Calculated properties

Ru-Al compound Ru$_2$Al$_3$, thin film exposing the (001) face, film thickness ~14 Å
functional: GGA-PBEsol
cell length a: 3.071 angstrom
avg. NN distance r$_{NN}$: 2.518 angstrom
thickness between the outermost atoms: 12.51 angstrom

ordered MoS$_{0.5}$Se$_{0.75}$Te$_{0.75}$ in P3m1, neutral V$_\text{Te}$ (site 2 of 3), 36-atom host supercell, chemical potentials taken from the elemental phases
functional: r2SCAN+rVV10
formation energy E$_f$: 2.00 eV

Hf1 S1 Se1 in P3m1, 2D sheet, 4 layers thick
functional: HSE06@PBE
calculated minimum direct energy gap: 2.448 eV

cesium silver oxide CsAgO in I4/mmm
functional: HSE06
calculated band gap E$_g$: 2.76 eV

tungsten oxide WO$_3$ in Pm$\bar{3}$m
functional: GGA-PBEsol
calculated maximum gap around the Fermi energy: 0.536 eV
calculated gap between the highest occupied and lowest unoccupied levels: 0.536 eV
measured: WO3 (P21/c): band gap 2.7 eV (indirect)

sodium copper arsenide NaCuAs in P6$_3$/mmc, neutral V$_\text{Cu}$, 24-site supercell
functional: r²SCAN
average outward breathing displacement of the defect's nearest neighbours: 0.188 angstrom
maximum host-atom displacement Δr$_{max}$: 0.188 angstrom

cobalt boride CoB, thin film exposing the (010) face, thickness ~11 Å, P replacing the outermost B atoms
functional: rSCAN
work function φ: 5.24 eV

ordered W$_{0.5}$Mo$_{0.5}$S$_{0.25}$Se$_{1.75}$ in P3m1, neutral S$_\text{W}$ (site 2 of 2), 36-atom host supercell, chemical potentials taken from the elemental phases
functional: SevenNet-l3i5+D3(BJ) (machine-learned potential)
formation energy E$_f$: 3.43 eV

Ti-Rh-Co-Al compound TiRhCoAl in P4mm
functional: GGA-PBEsol
cell length a: 2.996 angstrom
c: 5.767 angstrom
mass per unit volume: 7.593 g/cc
avg. NN distance r$_{NN}$: 2.532 angstrom
minimum nearest-neighbour distance: 2.499 angstrom

ordered Y$_3$In$_{0.5}$Al$_{0.5}$N$_4$ in C2/m, C$_\text{N}$ (site 3 of 4), doped with 12.5% carbon
functional: r²SCAN
net μ$_{spin}$ per cell: 1 μ_B
largest single-site spin moment (m$_{max}$): 0.508 μ_B

potassium rubidium tin oxide KRbSn$_2$O$_3$ in R$\bar{3}$m
functional: GGA-PBE
remark: doubtful: it includes the strain energy of another functional's geometry
ΔH$_{mix}$ relative to Rb$_2$Sn$_2$O$_3$ (R$\bar{3}$m) and K$_2$Sn$_2$O$_3$ (R$\bar{3}$m): 3.029 meV per atom

Sr-Al compound SrAl$_4$ in I4/mmm, (1 0 0) surface plane, 6.6-Å-thick slab
functional: r²SCAN
work function φ: 3.92 eV
measured: SrAl4 (body-centred tetragonal, I4/mmm): work function 3.05 eV (film, (001) face, UPS secondary electron cutoff)

ordered Ga$_{0.75}$Al$_{0.25}$As$_{0.75}$Sb$_{0.25}$ in P3m1, Sn$_\text{Ga}$ (site 3 of 3), 1 in every 12 substituted
functional: GGA-PBE
remark: doubtful
substitution energy: 0.97 eV

Ga5AlPAs5 in Pm, Fe substituting for Ga (site 1 of 5), 1 in 10
functional: PET-OMat-S (machine-learned potential)
substitution energy: 1.72 eV

rhombohedral Ca$_3$SiO$_5$, neutral V$_\text{Ca}$ (site 1 of 3), 27-site supercell
functional: r²SCAN
net μ$_{spin}$ per cell: 2 μ_B
largest single-site spin moment (m$_{max}$): 0.768 μ_B

ordered Co$_3$NiSi$_{1.5}$Ge$_{0.5}$ in Pm
functional: SCAN
remark: doubtful: it includes the strain energy of another functional's geometry
ΔH$_f$: -0.38 eV atom⁻¹

LuF3 in P-3c1, (0001) surface, 3.4 Å film
functional: optB88-vdW
remark: doubtful: it includes the strain energy of another functional's geometry
E$_{surf}$: 0.68 J m⁻²

ordered Ta$_{0.5}$Nb$_{0.5}$O$_2$ in Pmmm
functional: GGA-PBEsol
volume: 11.7 Å³/atom

zinc-blende SiGe in F-43m, (110) surface, 4.0 Å film, hydrogen-capped
functional: PBE0@PBE
VBM depth below vacuum: 5.82 eV

antifluorite potassium hexachloroplatinate, Sr substitutional on K, 1 of 8 replaced
functional: GGA-PBEsol
remark: doubtful
net μ$_{spin}$ per cell: 0.200 μ_B
largest single-site spin moment (m$_{max}$): 0.023 μ_B

Ta2NbC3 in P-3m1, (10-10) surface, 8.1 Å film
functional: GGA-PBE
work function φ: 4.31 eV

F1 K2 O3 P1 in Pnma, neutral V$_\text{K}$ (7-fold site), 28-atom host supercell, chemical potentials taken from the elemental phases
functional: SevenNet-0 (machine-learned potential)
formation energy E$_f$: 4.22 eV

ordered In$_{0.75}$Ga$_{0.25}$Se in Pm
functional: MACE-MPA-0+D3(BJ) (machine-learned potential)
arithmetic mean of the Voigt and Reuss shear moduli: 15.48 GPa
E$_{Hill}$: 39.10 GPa
Poisson's ratio (Hill): 0.263

hafnium niobium carbide HfNb$_2$C$_3$ in C2/m, (1 0 0) surface plane, 4.8-Å-thick slab
functional: GGA-PBE
work function φ: 3.62 eV

La2 O7 Si2 in P2$_1$/m, N$_\text{O}$ (site 4 of 5), 1 in every 28 substituted
functional: r2SCAN+D3(BJ)
remark: doubtful: it includes the strain energy of another functional's geometry
substitution energy: 5.54 eV

perovskite CdSnO$_3$(0 0 1) surface, 11.1-Å-thick slab
functional: LAK
remark: doubtful: it includes the strain energy of another functional's geometry
E$_{surf}$: 1.37 J m⁻²

ordered Sr$_2$Hf$_{0.5}$Zr$_{0.5}$SnO$_6$ in I4/m
functional: PBE0@PBE
calculated band gap E$_g$: 6.03 eV

Pd-Ni compound PdNi$_3$ in Pmmm, (1 1 0) surface plane, 8.3-Å-thick slab
functional: LDA
work function φ: 5.36 eV

Th-Ni compound ThNi in Pnma, (1 0 0) surface plane, 20.8-Å-thick slab
functional: GGA-PBEsol
E$_{surf}$: 1.66 J m⁻²

ordered Ga$_{0.6}$Al$_{0.4}$P$_{0.6}$As$_{0.4}$(11$\bar{2}$0) surface in R3m, 5.8-Å-thick slab
functional: LDA
calculated band gap E$_g$: 0.24 eV

VNbCN in P3m1, neutral Nb vacancy, under -1.5% of biaxial strain in the (0001) plane, 36-atom cell, from the pure elements
functional: WC
remark: doubtful: it includes the strain energy of another functional's geometry
formation energy E$_f$: 3.24 eV

rock-salt SnC(0 0 1) surface, 11.9-Å-thick slab
functional: GGA-PBEsol
remark: doubtful
density of electronic states g(E) within roughly 0.2 eV on either side of the Fermi level: 0.373 states/eV per atom